Computed values

crystal, space group, system, experimental value, method, remark, result
Mn5Si3-type Y₅Si₃(10-12) slab, -, -, -, r2SCAN, -, specific surface energy 1.2 J/m²
Ti₂ScN₃, "C2/m, No. 12", -, -, r2SCAN, -, mass density 5.05 g/cm3; E_hull (compound itself excluded from the hull) 8 meV per atom; cohesive energy per atom 6.64 eV per atom; DOS(EF) 0.36 per eV per atom
Rh2O3(II)-type Fe2O3, Pbcn, -, "Fe2O3 (corundum-type alpha, R-3c): highest zone-centre phonon = 614 cm⁻¹ (powder, Raman)", r2SCAN+U, without LO-TO splitting, highest optical phonon frequency at Γ 663 cm-1
NiY₅S₄(201) slab, "C2/m, No. 12", without spin polarization, -, r2SCAN, -, specific surface energy 0.9 J/m²